According to HSE, LiIrSe₂ (#166) (lattice fixed to that of LiIrS₂) (remark: without LO-TO splitting) has a highest optical phonon frequency at Γ of 289 1/cm.

According to r²SCAN, Sn₂Pb₉Si (#156) has a N(E) within ~0.4 eV of E_F of 0.227 states/eV per atom, a Voigt–Reuss–Hill shear modulus of 13.04 GPa, an E_VRH of 34.58 GPa, a single-crystal elastic constant C11 of 52.64 GPa, a single-crystal elastic constant C12 of 25.41 GPa and a single-crystal elastic constant C13 of 21.10 GPa.

At the HSEsol level, MgCrTeO₆ (#149) (remark: doubtful) shows a calculated band gap of 1.52 eV.

At the r²SCAN+D3(BJ) level, Eu₄AgAs (#65) (remark: without LO-TO splitting) shows a highest optical phonon frequency at Γ of 126 1/cm.

According to HSE, RbICl (#1) (lattice fixed to that of KICl) has a calculated band gap of 2.88 eV.

At the r²SCAN level, CrAuSe4 (P2/m) shows an enthalpy of formation of -0.41 eV/atom.

At the AM05 level, PtZn₂In (#119) (lattice fixed to that of PtAu₂In) shows a calculated band gap of 0.00 eV.

According to r²SCAN+D3(BJ), GeAsSe (#52) (ε_biax = +3% in the (001) plane) has a cell length a of 5.234 Å, a unit-cell parameter b of 10.49 Å, a lattice parameter c of 11.55 Å, a density ρ of 4.746 g/cm³, a mean NN distance of 2.407 Å and a shortest Se–neighbor distance in the first coordination shell of 2.372 Å. Measurements on GeAsSe (Pnna) find a = 5.062, b = 10.117, c = 11.687 Å (diffraction, on the paper's own axes). Measurements on unstrained GeAsSe (Pnna) find a density of 5.03 g/cm³ (X-ray density, X-ray diffraction).

At the r²SCAN level, ordered Cs₀.₅Rb₀.₂₅K₀.₂₅H (#65) shows an average ε_∞ of 2.749 and a n_avg (long-wavelength limit, mean over directions) of 1.658.

According to r²SCAN, Sc4In2CN (P-3m1) has an intrinsic resistivity at 300 K of 27.6 uOhm cm.

At the r²SCAN level, AgBGeO4 (I-4) (remark: doubtful) shows a hole effective mass m_h* harmonically averaged over directions of 3.275 m0.

At the HSE level, CuHg₂InTeS₃ (#1) (lattice fixed to that of CuHg₂GaTeS₃) shows a calculated band gap of 0.77 eV.

According to LDA, AlGaTe₃ (#11) has an effective mass of electrons of 0.28 m0.

At the LDA level, InAlPBi (P2221) shows a lowest Γ-point phonon frequency excluding acoustic modes (imaginary reported as negative) of 32.15 1/cm.

At the B1WC level, AlN (#225) (ε_biax = -3% in the (110) plane) shows a calculated E_g^dir of 7.636 eV. When AlN (F-43m) is measured, the smallest direct gap is 5.93 eV (film, spectroscopic ellipsometry).

According to PET-OMat-S (machine-learned potential), SrCaNBr (#164) has a single-crystal elastic constant C44 of 28.02 GPa, a ν (Hill average) of 0.236, an aggregate compressional wave velocity V_P of 4.715 km s⁻¹, a polycrystalline transverse sound velocity of 2.771 km s⁻¹ and a Debye temperature (elastic) of 322.1 K.

At the optB86b-vdW level, MgPd₅Se (#123) shows an enthalpy of formation of -0.40 eV/atom.

According to TASK, Pb₃SSe₂ (#139) has a calculated band gap of 1.40 eV.

At the GGA-PBEsol level, MoCo₃ (#194) (lattice fixed to that of MoRh₃) shows a lowest Γ-point phonon frequency excluding acoustic modes (imaginary reported as negative) of 57.27 1/cm.

According to PET-MAD-S 1.6 (machine-learned potential), Na₃WO₃F₃ (#146) (uniaxial strain ε = +1.2% along [0001]) has a strain-induced change in total energy of 0.350 meV/atom and a uniaxial stress (tension positive) of 0.692 GPa.

According to N12, In₂AlP₂As (#156) (ε_biax = +1% in the (0001) plane) has a strain-induced change in total energy of 2.219 meV/atom and a mean biaxial stress (tension positive) of 1.504 GPa.

At the r²SCAN level, CaZn₂SeO₆ (#146) shows an effective mass of electrons of 0.36 m0.

At the PET-OMat-S (machine-learned potential) level, BaFeO₃ (#221) (ε_biax = -2.25% in the (001) plane) shows a lowest Γ-point phonon frequency excluding acoustic modes (imaginary reported as negative) of 145.8 1/cm.

At the PET-OMat-S (machine-learned potential) level, L21 VCo₂Ga shows a cell volume per atom of 12.0 A^3/atom. When it is measured, the volume is 12.08 Å³/atom (diffraction).